Computed values

At the GGA-PBEsol level, rock-salt CaSe in Fm-3m shows a calculated bandgap energy of 1.88 eV. In the lab, it shows a band gap of 3.85 eV.
According to non-SCC DFTB (tight binding), BN in F-43m (-1% biaxial strain in the (111) plane) has a calculated bandgap energy of 8.76 eV. Measurements on unstrained BN (zincblende, F-43m) find a band gap of 6.4 eV (300 K, indirect).
According to PBEsol+U, CsZnCl3 in Pm-3m has a calculated bandgap energy of 1.45 eV.
According to r2SCAN meta-GGA, L11 PtCu in R-3m (+1% biaxial strain in the (0001) plane) has a calculated bandgap energy of 0.00 eV.
According to HSE06@PBE, B3 ZnO (+2.4% uniaxial strain along [110], other dimensions held) has a calculated bandgap energy of 2.38 eV. When unstrained ZnO (zinc blende, F-43m) is measured, the band gap is 3.27 eV.
According to PW91, α-NaCoO2 has a calculated bandgap energy of 1.00 eV.
At the mBJ level, wurtzite ZnSe (at 1 GPa) shows a calculated bandgap energy of 2.97 eV. In experiments on ZnSe (wurtzite, P63mc) at ambient pressure, the band gap is 2.8 eV.
According to GW (G0W0 from PBE), cubic GaAs (-2.4% uniaxial strain along [110]) has a calculated bandgap energy of 1.15 eV. As measured, unstrained GaAs (zincblende, F-43m) has a band gap of 1.42 eV (298 K).
According to HSE06@PBE, BeZnSeTe in P3m1 (-0.75% biaxial strain in the (0001) plane) has a calculated bandgap energy of 2.24 eV.
At the GGA-PBEsol level, vacancy-ordered double perovskite Cs2SnCl6 in Fm-3m (+1% biaxial strain in the (001) plane) shows a calculated bandgap energy of 2.61 eV. When unstrained Cs2SnCl6 (vacancy-ordered double perovskite, Fm-3m) is measured, the band gap is 3.9 eV.
At the HSE06 hybrid DFT level, Mg4PbGe in P4/mmm shows a calculated bandgap energy of 0.00 eV.
According to GGA-PBEsol, Ta2Ag in P-3m1 (on the lattice of Mo2Ag) has a calculated bandgap energy of 0.00 eV.
According to GW (G0W0 from PBE), stishovite (SiO2) (-3.6% uniaxial strain along [110]) has a calculated bandgap energy of 8.43 eV. In experiments on unstrained SiO2 (P42/mnm), the optical gap is 8.75 eV (single crystal, 290 K, optical absorption threshold).
At the GGA-PBEsol level, CaSiO3 in R-3c (on the lattice of CaCO3) shows a calculated bandgap energy of 3.64 eV.
According to HSE06@PBE, K4BeP2 in R-3m has a calculated bandgap energy of 1.90 eV.
According to PBEsol+D3(BJ), brucite MgH2O2 in P-3m1 has a calculated bandgap energy of 4.59 eV.
According to GGA-PBEsol, rock-salt NbC in Fm-3m (+1.6% biaxial strain in the (111) plane, other dimensions held) has a calculated bandgap energy of 0.00 eV. As measured, unstrained NbC (NaCl type, Fm-3m) has a band gap of 0 eV (a metal, no gap).
At the GGA-PBE level, CaC2 in I4/mmm (at 5 GPa) shows a calculated bandgap energy of 1.03 eV.
According to GGA-PBE, L12 YIn3 (at 6 GPa) has a calculated bandgap energy of 0.00 eV. Experiment gives YIn3 (Pm-3m) at ambient pressure a band gap of 0 eV (a metal, no gap).
According to GW (G0W0 from PBE), AlBN2 in P3m1 has a calculated bandgap energy of 5.58 eV.
At the GGA-PBE level, MoAl2 in P4/mmm shows a calculated bandgap energy of 0.00 eV. In the lab, MoAl2 (phase not stated) shows a band gap of 0 eV (metallic, no gap).
At the GW (G0W0 from PBEsol) level, MgGeN2 in P3m1 shows a calculated bandgap energy of 1.30 eV. Experimentally, MgGeN2 (Pna21) has a band gap of 4.28 eV (film, optical transmittance).
According to DFT-LDA, ScNi in Pm-3m (at 8 GPa) has a calculated bandgap energy of 0.00 eV.
At the PBE0 level, zinc-blende CdTe in F-43m (-3% uniaxial strain along [111]) shows a calculated bandgap energy of 2.04 eV. Experiment gives unstrained CdTe (F-43m) a band gap of 1.45 eV (298 K).